First-principles data

Task: estimate the PBEsol result for Li3Cd [Fm-3m, no. 225].
Answer: calculated density 3.127 g/cm3

Task: estimate the r²SCAN+D3(BJ)-ATM result for titanium nitride (+2% axial strain in the [001] direction).
Answer: mean atomic volume 10 Å³/atom
When unstrained TiN (Fm-3m) is measured, the volume is 9.49 Å³/atom (diffraction).

Q: What does PBEsol give for wurtzite aluminum phosphide [P63mc, no. 186] (at 2 GPa)?
A: The volume change is -2.176 %.

Q: What does PET-MAD-S 1.6 (machine-learned potential) give for Hf3CN2 [P6322, no. 182]?
A: The mean atomic volume is 12 Å³/atom.